Cu2CdSnSeTe3 (Cm) (ε_[100] = -1%, uniaxial) was studied in DFT-r2SCAN, where its longest distance from Te to its first shell of neighbours equals 2.835 Å and its mean transverse strain equals 0.311 %.
Within TM, wolframite-type MgWO4 (ε_[010] = -1.5%, uniaxial) (remark: doubtful) is found to have a hole mass (harmonic mean over directions) of 3.611 m_e.
ScAlO3 (R-3c) was studied in WC (remark: without LO-TO splitting), where its highest zone-center phonon equals 750 cm-1.
Within evGW0@r2SCAN, Al4B2N2As3P (P1) is found to have a computed smallest direct gap of 1.126 eV and a median energy of the optical transitions of 5.979 eV.
MgNi6As4 (P-6m2) was studied in DFT (LDA), where its density of states within about 0.4 eV of the Fermi level equals 0.566 states/eV per atom.
ZnAl3AsSe4 (P1) was studied in PET-MAD-S 1.6+D3(BJ) (machine-learned potential), where its shear modulus (Hill average) equals 30.18 GPa, its Young's modulus (Hill average) equals 74.46 GPa, its Poisson's ratio (Hill average) equals 0.234, its longitudinal speed of sound in a polycrystal equals 4.538 km/s, its transverse speed of sound in a polycrystal equals 2.676 km/s and its elastic Debye temperature equals 308.1 K.
CoAu3Sn4 (P-3m1) was studied in BLYP, where its density of states within about 0.2 eV of the Fermi level equals 0.440 states/eV per atom.
Mg4La4Al3CdIn4 (P-43m) was studied in DFT-HSE06, where its volume equals 25.4 Å³/atom.
Within r2SCAN+rVV10, Ge2Ga2Te5 (P-3m1) (+1% biaxial strain parallel to (0001)) (remark: doubtful) is found to have an energy relative to the unstrained cell of 1.382 meV/atom.
Ga2AlNSb2 (P3m1) was studied in HSEsol, where its computed band gap equals 0.00 eV.
ZrHf4Co (P4/mmm) (ε_[001] = +1.2%, uniaxial) was studied in DFT (LDA), where its computed band gap equals 0.00 eV.
Within DFT-r2SCAN, Y2PtZn (P4/mmm) (on the lattice of Y2NiZn) is found to have a bulk modulus of 104 GPa.
InC4S2F2 (P-1) was studied in rev-vdW-DF2, where its density of states within about 0.4 eV of the Fermi level equals 0.119 states/eV per atom.
Within mBEEF, Hf3Zr3PdSb2 (P-62m) is found to have a volume of 21.0 Å³/atom.
Within MACE-MPA-0 (machine-learned potential), Sc4IrCoFe2 (R-3m) is found to have a bulk modulus of 126 GPa.
Within rVV10, MnGeTe4 (C2/m) is found to have a formation energy of -0.07 eV/atom.
Within DFT-r2SCAN, Sr2FeTaO6 (P4/mmm) (+2% biaxial strain parallel to (001)) is found to have a strain normal to the (001) plane of -1.425 %.
Within DFT-r2SCAN, Sr2FeZnO6 (Fm-3m) (at 6 GPa) is found to have a density of states within about 0.2 eV of the Fermi level of 0.422 states/eV per atom, a spin polarisation near the Fermi level of -87.59 % and a largest spin moment on one atom of 2.468 μB.
Within DFT-PBEsol, ZrTe3Se (Ama2) (remark: without LO-TO splitting) is found to have a highest zone-center phonon of 227 cm-1.
Hf3NbCN2 (Imm2) (+1% strain along the [001] axis, no transverse cell relaxation) was studied in optB88-vdW, where its density of states within about 0.2 eV of the Fermi level equals 0.441 states/eV per atom.
Within rev-vdW-DF2, CuS2TaO7 (Cmcm) is found to have a formation energy of -1.62 eV/atom.
Within rVV10, TiMo2S3Se3 (Cm) is found to have a formation energy of -0.86 eV/atom.
Within DFT-PBEsol, MnAl2 (P4/mmm) is found to have a longitudinal speed of sound in a polycrystal of 7.420 km/s, a transverse speed of sound in a polycrystal of 4.484 km/s and an elastic Debye temperature of 590.8 K.
kesterite-type Cu2ZnSnS4 (+1.6% biaxial strain parallel to (110)) was studied in DFT-r2SCAN, where its volume equals 20.2 Å³/atom. Measurements on unstrained Cu2ZnSnS4 (I-4) find a volume of 20.02 Å³/atom (293 K, diffraction).